DFT results

Ti₂Ru₂IrRhAl₂ (I4mm, tetragonal) | PBEsol | formation energy per atom: -0.90 eV/atom
elemental gallium-I, Si_{Ga}, 1 out of 32 | PBEsol (remark: doubtful: the k-mesh, or the interpolation on it, may be too coarse) | unit cell dimension a: 4.595 Å | b-axis lattice constant: 7.577 Å | length of lattice vector c: 4.448 Å
ZrTiSi4 (Amm2), (010) surface, 3.6 Å film | LDA (remark: doubtful: it includes the strain energy of another functional's geometry) | E_surf: 2.27 J/m²
BN (boron nitride) (P-6m2, hexagonal), sheet, 2-layer stack | rev-vdW-DF2 (remark: doubtful) | ionisation energy: 6.04 eV
2H-molybdenum(IV) sulfide (P6₃/mmc, hexagonal), neutral Moᵢ, S-rich limit, 24-atom supercell | PBE+D3(BJ) | formation energy: 5.11 eV
diamond cubic elemental silicon, (111) surface, d_slab = 6.3 Å, hydrogen termination | PBE | electron affinity: 3.50 eV
B1 yttrium mononitride, (110) surface, film 6.9 angstroms in thickness | SCAN | ionisation energy: 2.96 eV
rutile CrO2 (P42/mnm), (100) surface, 6.6 Å film | LDA | near-Fermi-level density of states (DOS, window half-width ≈ 0.2 eV): 0.410 states/eV per atom | spin polarisation of the electronic states near the Fermi level: 99.83 % | maximum site-projected spin moment: 2.469 μB
Li₂IrReO₆ (R-3, rhombohedral), (11-20) surface, film 7.7 angstroms in thickness | LDA (remark: doubtful: it includes the strain energy of another functional's geometry) | E_surf: 1.77 J/m²
SnSi₅ (P3m1, trigonal), (11-20) surface, d_slab = 8.0 Å, hydrogen termination | LDA | electron affinity: 3.63 eV
β-molybdenum(IV) telluride | PBE+D3(BJ) | formation energy per atom: -0.25 eV/atom; vs measured: formation enthalpy = -84 kJ/mol (powder, 298.15 K, quoted from O'Hare and Hope)
Zn6SeTe5 (C2), (100) surface, 12.7 Å film | SevenNet-0+D3(BJ) (machine-learned potential) | E_surf: 0.42 J/m²
Na2Zn3Te4 (P-43m), neutral Na vacancy (site 1 of 2), 36-atom cell | LDA | average nearest-neighbor outward relaxation at the defect site: -0.260 Å | maximum atomic displacement in the host lattice: 0.260 Å
NiBi₂ (C2/m, monoclinic), (001) surface, film 5.5 angstroms in thickness | PBE | average nearest-neighbour interatomic distance: 2.645 Å | slab thickness between the outermost nuclei: 3.329 Å | separation of the closest pair of atoms: 2.552 Å
HfSi (hafnium monosilicide), (100) film, ~14 Å thick, outermost Hf replaced by Zr | optB88-vdW | WF: 3.01 eV
GaAl₂As₃ (P3m1, trigonal), (11-20) surface, film 4.0 angstroms in thickness | HSE06@PBE | electron affinity: 3.42 eV
MnNiP (P-62m), neutral P vacancy (next to 3 Mn and 6 Ni), 27-atom cell, from the pure elements | PET-OMat-S (machine-learned potential) | formation energy: 2.03 eV
NaLiTi₂O₄ (C2/m, monoclinic) | PBEsol | formation energy per atom: -2.62 eV/atom
HoS (holmium monosulfide) (Fm-3m, cubic), (110) surface, film 3.9 angstroms in thickness | revPBE | net magnetization: 2.37 Bohr magnetons per atom
Hf₄CN₂ (I4/mmm, tetragonal), S_{N}, 1 out of 10 | LDA | substitution energy: 1.92 eV
MoAlSi (P3₂12, trigonal) | r²SCAN | near-Fermi-level density of states (DOS, window half-width ≈ 0.2 eV): 0.485 states/eV per atom
HfZrGeSiO₈ (I-4, tetragonal) | PBEsol | elastic tensor component C44: 81.70 GPa | highest Γ-point phonon frequency of the simulation cell: 847.3 cm-1 | ΔH_mix relative to Zr₂GeSiO₈ (I-4) and Hf₂GeSiO₈ (I-4): 0.342 meV/atom | ν_VRH: 0.316 | longitudinal wave speed c_L in a polycrystal: 7.360 km/s | transverse wave speed c_T in a polycrystalline solid: 3.816 km/s
ordered Sn₀.₅Ge₀.₅Se, sheet | HSE06 (remark: doubtful) | ionisation energy: 4.42 eV
NaBiCl₄ (sodium tetrachlorobismuthate) (C2/m, monoclinic), sheet, 2-layer stack | r²SCAN | ionisation energy: 7.85 eV